Calculated properties

crystal & symmetry & case & theory & remark & result & measured \\
\hline
BaSrGeSe$_{4}$ & P2$_{1}$/m & bismuth-on-germanium substitution, 1-in-4 replacement & MACE-MPA-0 (machine-learned potential) & - & energy of substitution 1.2 eV & - \\
PdAu & Pmma & (100) surface, 4.7 Å film & optB88-vdW & - & electronic density of states near the Fermi level (within about 0.2 eV) 0.973 states/eV per atom & - \\
ZrZn$_{3}$ & P6$_{3}$/mmc & neutral zinc-on-zirconium antisite defect, 24-atom supercell & DFT-LDA & - & electronic density of states near the Fermi level (within about 0.4 eV) 0.465 states/eV per atom & - \\
PdPtGe (100) & P4/nmm & 9.6 Å thick layer & DFT (PBEsol) & - & work function φ 4.9 eV & - \\
Mn$_{2}$CoO$_{6}$ & C2/m & isolated sheet, thickness 1 layer & rVV10 & not the ground state & work function φ 7.9 eV & - \\
Cd2HgTe3 & Pmn21 & - & r2SCAN+D3(BJ)-ATM & - & atomic volume 35 Å3/atom & - \\
Rb$_{2}$NiS$_{2}$ (010) & Immm & 10.7 Å thick layer & DFT (PBEsol) & - & work function φ 3.4 eV & - \\
Ta$_{3}$AsP$_{2}$ & P-6m2 & sulfur-on-phosphorus substitution, 1-in-8 replacement & DFT-LDA & - & electronic density of states near the Fermi level (within about 0.4 eV) 0.199 states/eV per atom & - \\
NbTe$_{3}$ & Cmcm & isolated sheet, thickness of 2 layers & mBEEF & - & theoretical band gap 0.0 eV & - \\
Sc$_{3}$AsTe$_{2}$ (010) & C2/c & 18.0 Å thick layer & HSE06 hybrid DFT & - & theoretical band gap 0.0 eV & - \\
half-Heusler NaCdAs (110) & - & 4.6 Å thick layer & HISS & - & theoretical band gap 1.4 eV & - \\
Hf2Ge & I4/mcm & La substituting for Hf, 1 in 16 & vdW-DF3-opt2 & doubtful: it includes the strain energy of another functional's geometry & energy of substitution 1.6 eV & - \\
La2FeCoO6 & R-3 & (11-20) surface, 5.4 Å film & PBEsol+SOC & - & largest single-site spin moment (m$_{max}$) 3.320 μB; largest orbital moment magnitude on any atom 0.147 μB & - \\
In$_{8}$P$_{5}$As$_{3}$ & P3m1 & sulfur-on-phosphorus substitution (site 5 of 5), 1-in-15 replacement & r2SCAN meta-GGA & - & cell parameter a 4.243 Å; lattice parameter c 27.63 Å; mean dopant-site bond length (CN = 4) 2.662 Å; relative variation of the volume per atom 0.682 % & - \\
ZnSnAsSb (010) & Cc & 12.9 Å thick layer & HSE06 hybrid DFT & - & surface energy 0.5 J/m2 & - \\
Ba$_{3}$RuO$_{5}$ & Immm & - & DFT (PBEsol) & - & cell parameter a 3.824 Å; cell parameter along the b axis 6.083 Å; lattice parameter c 12.42 Å; volumetric mass density 6.818 g/cm³; mean nearest-neighbour (NN) spacing 2.245 Å; average nearest-neighbor distance around Ba (CN = 7) 2.736 Å & - \\
Sr$_{2}$AgCuO$_{4}$ & P4/mmm & - & r2SCAN meta-GGA & - & bulk modulus B$_{0}$ 112 GPa & - \\
Nb3Mn7FeIn & P3m1 & - & HSE06 hybrid DFT & - & electronic density of states near the Fermi level (within about 0.4 eV) 0.722 states/eV per atom & - \\
Sc$_{3}$NiGa$_{2}$Al$_{3}$ & P31m & mercury-on-gallium substitution, 1-in-6 replacement & r2SCAN+SOC & - & electronic density of states near the Fermi level (within about 0.4 eV) 0.316 states/eV per atom & - \\
Ba$_{2}$Zn$_{3}$Ga$_{4}$Sn & P-4m2 & - & r2SCAN meta-GGA & - & electronic density of states near the Fermi level (within about 0.4 eV) 0.340 states/eV per atom & - \\
ZrTiN (001) & C2/m & 19.7 Å thick layer & HSE06 hybrid DFT & - & electronic density of states near the Fermi level (within about 0.2 eV) 0.554 states/eV per atom & - \\
SrLaTi$_{2}$O$_{6}$ & Pmn2$_{1}$ & neutral strontium-on-lanthanum antisite defect, 40-atom supercell & OFR2 & - & electronic density of states near the Fermi level (within about 0.4 eV) 0.249 states/eV per atom & - \\
YB$_{6}$ & Pm-3m & magnesium-on-yttrium substitution, 1-in-8 replacement & r2SCAN+rVV10 & - & electronic density of states near the Fermi level (within about 0.4 eV) 0.116 states/eV per atom & - \\
PdCu2In & P4/mmm & neutral Pd-on-In antisite, 32-atom cell & DFT (PBEsol) & - & electronic density of states near the Fermi level (within about 0.4 eV) 0.338 states/eV per atom & - \\
LaCoZn & P31m & - & OFR2 & - & electronic density of states near the Fermi level (within about 0.4 eV) 0.788 states/eV per atom & - \\
RuP$_{3}$ (001) & P-1 & 18.1 Å thick layer & r2SCAN+D3(BJ) & - & surface energy 2.2 J/m2 & - \\
Hf$_{6}$O & P-31m & neutral interstitial hydrogen atom, supercell size: 28 atoms, chemical potential limit: Hf-rich & MACE-MPA-0 (machine-learned potential) & - & defect formation energy -0.4 eV & - \\
RbPb$_{2}$Br$_{5}$ & I4/mcm & neutral missing lead atom, 32-atom supercell & DD-RSH-CAM & - & theoretical max. energy gap near E$_{F}$ 3.120 eV; theoretical HOMO-LUMO energy gap ΔE$_{HL}$ 3.120 eV & undoped RbPb2Br5 (I4/mcm): optical gap = 3.42 eV (polarized optical absorption edge) \\
CaFAt & - & lutetium-on-calcium substitution in a sheet, 1-in-8 replacement & r2SCAN meta-GGA & doubtful & CBM depth below vacuum 2.2 eV & - \\
V$_{2}$FePt$_{6}$ (10-10) & P-62m & 19.1 Å thick layer & r2SCAN meta-GGA & not the ground state & surface energy 2.1 J/m2 & - \\
Bi$_{2}$Se$_{3}$ (100) & P2$_{1}$/m & 14.4 Å thick layer & mBEEF & - & theoretical band gap 1.4 eV & bulk Bi2Se3 (tetradymite type, R-3m): band gap = 0.28 eV \\
Nb$_{5}$Si$_{2}$P & Fmmm & arsenic-on-phosphorus substitution, 1-in-4 replacement & r2SCAN meta-GGA & - & cell parameter a 9.268 Å; cell parameter along the b axis 9.270 Å; lattice parameter c 11.86 Å; mean dopant-site bond length (CN = 10) 2.801 Å; relative variation of the volume per atom 0.633 % & - \\